- AsRh4Sb3Ti4 in No. 215: M06-SX calculated smallest valence-to-conduction band gap at the same k-point 1.663 eV
- F6PdTa in No. 12: vdW-DF3-opt2 (remark: doubtful: it includes the strain energy of another functional's geometry) ΔEf -2.53 eV per atom
- Fe2KS2 in No. 139: r2SCAN D_calc 4.229 g cm⁻³, mean distance to the closest neighbouring atom 2.386 Å, unit-cell parameter a 3.645 Å, length of lattice vector c 12.70 Å, mean distance between the iron site and the 4 closest atoms 2.165 Å
- Al2B2CoMn2 in No. 65: SevenNet-0 (machine-learned potential) (remark: doubtful: it relaxed to a cell whose proportions differ from the given one's by over 8%; without LO-TO splitting) highest optical phonon frequency at Γ 733 1/cm
- Cr5MgTe8 in No. 216: r2SCAN calculated E_gap 0.00 eV
- Ag2Al6MoNi in No. 38, uniaxial strain ∥ [100]: -3%: LDA calculated E_gap 0.00 eV
- Cd3PbSeTe3 in No. 156: PET-OMat-S (machine-learned potential) ΔEf -0.42 eV per atom
- KLaO6Sn2 in No. 123, uniaxial strain ∥ [100]: +1.2%: MACE-MPA-0 (machine-learned potential) mean atomic volume 13.9 Å³/atom
- B2 PbS, at 1.5 GPa: PBEsol+D3 Fermi velocity averaged over the Fermi surface 5.652 10⁵ m/s
- rock-salt CoO in No. 225, +1.6% (110) biaxial strain: PET-OMat-S (machine-learned potential) (remark: not the ground state) mean atomic volume 10.0 Å³/atom [expt.: unstrained CoO (Fm-3m): volume = 9.65 Å³/atom (diffraction)]
- Fe5Pt3 in No. 139, with the lattice vectors of Fe5Co3: r2SCAN C44 169.3 GPa, maximum local spin moment 2.958 μB
- Fe2MnNi2Pd in No. 99: MACE-MPA-0 (machine-learned potential) arithmetic mean of the Voigt and Reuss shear moduli 60.04 GPa, aggregate Young's modulus Y (VRH) 157.3 GPa, C11 214.8 GPa, C12 47.74 GPa, C13 141.7 GPa, C33 219.0 GPa
- Sb2Se in No. 12: optB88-vdW calculated E_gap 0.00 eV
- Zn2Cd2S3Se in P4/mmm: HSE06 calculated E_gap 0.00 eV
- Mo2O8TaW in No. 10: r2SCAN mean atomic volume 11.3 Å³/atom
- PSiTi in No. 129, uniaxial strain ∥ [110]: +1.5%: PBEsol density of states N(E) averaged over approximately EF ± 0.2 eV 0.362 states/eV per atom, strain energy 3.237 meV atom⁻¹, uniaxial stress σ (positive in tension) 4.845 GPa
- Br4Cl2K2Nb in No. 12, at 0.5 GPa: r2SCAN maximum distance from K to its first-shell neighbors 3.694 Å, change in cell volume -2.977 %
- Cd4Hg2S2SeTe3 in No. 8: PBEsol mean atomic volume 30.1 Å³/atom
- Ca2GeSiSr2 in No. 74, -3% (001) biaxial strain: HSE06 calculated E_gap 0.65 eV
- orthorhombic CoMnSi in No. 62: r2SCAN density of states N(E) averaged over approximately EF ± 0.4 eV 0.326 states/eV per atom, spin polarization near the Fermi level -24.05 %, maximum local spin moment 3.394 μB [expt.: ordered moment = 2.6 μB (for Mn, 4.2 K, neutron diffraction)]
- InScSe3 in No. 160: rev-vdW-DF2 arithmetic mean of the Voigt and Reuss shear moduli 18.62 GPa, aggregate Young's modulus Y (VRH) 47.50 GPa, C11 77.97 GPa, C12 27.25 GPa, C13 16.76 GPa
- Hf2S8SnTa in No. 156: rVV10 (remark: without LO-TO splitting) highest optical phonon frequency at Γ 348 1/cm
- C8H26Al2N4 in No. 2, at 4.5 GPa: rVV10 calculated E_gap 3.69 eV
- BHf4N4Ti in No. 87: revTPSS ΔEf -1.64 eV per atom
- GaMgZn2 in No. 51, uniaxial strain ∥ [001]: -1%: MACE-MPA-0 (machine-learned potential) strain energy 0.253 meV atom⁻¹, uniaxial stress σ (positive in tension) -0.467 GPa
- Fe2OSc in No. 141, with the lattice vectors of Fe2InO: r2SCAN net magnetic moment μ 0.00 μB/atom
- C14H20MnN2O10 in No. 2: HSE06+D3(BJ) net magnetic moment μ 0.11 μB/atom
- F6HfLi2 in No. 162, at 9 GPa: QSGW (remark: doubtful: the step to a band edge, which was taken from another method's bands, may not hold here) calculated smallest valence-to-conduction band gap at the same k-point 14.12 eV
- LiNbPbRu in No. 216: PET-OMat-S+D3(BJ) (machine-learned potential) mean atomic volume 16.0 Å³/atom
- CuInO in No. 67: PBEsol+D3(BJ) density of states N(E) averaged over approximately EF ± 0.2 eV 0.114 states/eV per atom
- SeTeZn2 in No. 160: PBEsol D_calc 5.569 g cm⁻³, mean distance to the closest neighbouring atom 2.503 Å, unit-cell parameter a 4.146 Å, length of lattice vector c 40.54 Å, mean distance between the zinc site and the 4 closest atoms 2.539 Å
- BiCuHf2N4 in No. 63: PBEsol mean atomic volume 12.6 Å³/atom